bismuthinite (Bi2S3) [#62]
functional: r2SCAN+rVV10
bulk modulus K: 36 GPa
measured: bulk modulus = 38.9 GPa (powder, pressure-volume equation of state)

LiCuO2 [#12], temperature: 300
functional: Boltzmann equation in PET-MAD, on a structure that the potential relaxed and DFT didn't
directionally averaged lattice contribution to the thermal conductivity at 300 K (MLFF + BTE): 13.34 W/m-K
lattice thermal conductivity along the most conductive direction at 300 K from the Boltzmann transport equation with a machine-learned potential: 29.52 W/m-K
lattice thermal conductivity along the least conductive direction at 300 K (BTE, machine-learned potential): 4.24 W/m-K
κL,max/κL,min at 300 K (MLIP, BTE): 6.97
average isotopically pure lattice thermal conductivity at 300 K (BTE, machine-learning potential): 13.46 W/m-K
average phonon linewidth-to-frequency ratio at 300 K from the Boltzmann transport equation with a machine-learned interatomic potential: 3.91 %

MgFeV2O7 [#9], temperature: 300
functional: r2SCAN+U
relative weight of four-phonon processes in the scattering of heat-conducting phonons at 300 K (r2SCAN+U Boltzmann transport): 28.9 %
MFP above which phonons contribute half of κL at 300 K from the Boltzmann transport equation with r²SCAN+U: 21.4 nm

Be2SiTe4 [#121]
functional: r2SCAN+rVV10
bulk modulus K: 19 GPa

CsMgF3 [#221]
functional: DFT-HSE06
frequency of the softest optical mode at the Brillouin-zone center: 149 cm^-1
frequency of the highest optical mode at q = 0 neglecting LO–TO splitting: 298 cm^-1

Mg3VS4 [#221], temperature: 300
functional: r2SCAN+rVV10
4-phonon to total scattering rate ratio for heat-carrying modes (phonon BTE, r2SCAN, 300 K): 13.3 %
phonon mean free path at which the normalized cumulative κL reaches 0.5 (BTE with r2SCAN, T = 300 K): 56.1 nm

CoBe3Al2 [P63/mmc]
functional: DFT-PBEsol
bulk modulus K: 142 GPa

PbGaSbO6 [#102], temperature: 300, bands: hse06, carriers: electrons, doping: 19
functional: AMSET (r2SCAN's bands fitted to HSE06's, with spin-orbit coupling)
AMSET-calculated electron mobility μe at 300 K: 310 cm2/V·s
AMSET electron mobility along the second-best axis at 300 K: 290 cm2/V·s
POP share of the total electron scattering rate at 300 K (pure crystal): 97 %
electron POP scattering rate at 300 K (undoped crystal): 26.2 per ps
μe (n = 10¹⁹ cm⁻³, 300 K, AMSET): 235 cm2/V·s
AMSET n-type conductivity at 300 K for n = 10¹⁹ cm⁻³: 376 S/cm

BiInS2 [#166]
functional: DFT-HSE06
remark: without spin-orbit coupling
computed band-gap energy: 0.00 eV

LuTa7O19 [#188]
functional: DFT-r2SCAN
modulus of elasticity in shear: 60 GPa
Young's modulus of elasticity: 163 GPa

Mg4VO5 [#166], temperature: 300
functional: Boltzmann equation in r2SCAN+U
remark: without scattering by spins
r2SCAN+U direction-averaged lattice thermal conductivity κL at 300 K: 27.3 W/m-K
minimum over directions of the lattice thermal conductivity κl at 300 K from Boltzmann transport using r2SCAN with a Hubbard U correction: 19.62 W/m-K
r2SCAN+U Boltzmann-transport phonon thermal conductivity anisotropy factor (highest/lowest direction) at T = 300 K: 1.59

CaNiGa2 [#63]
functional: r2SCAN+rVV10
redness minus yellowness (a* − b*): 3.0

BaMgBe4 [#191]
functional: DFT-PBEsol
magnetic moment per atom: 0.00 μ_B/atom

beta-Y2Si2O7
functional: DFT-r2SCAN
V/N: 13.0 Å3/atom
measured: volume = 12.92 Å³/atom (280 K, diffraction)

Re5Os8Cu [#187]
functional: r2SCAN, with independent particles
k_film(365 nm): 4.14
real part of the film's complex refractive index at 365 nm: 4.06

HfTa4As5 [I41], (312) surface
functional: r2SCAN+rVV10
surface formation energy: 2.07 J/m2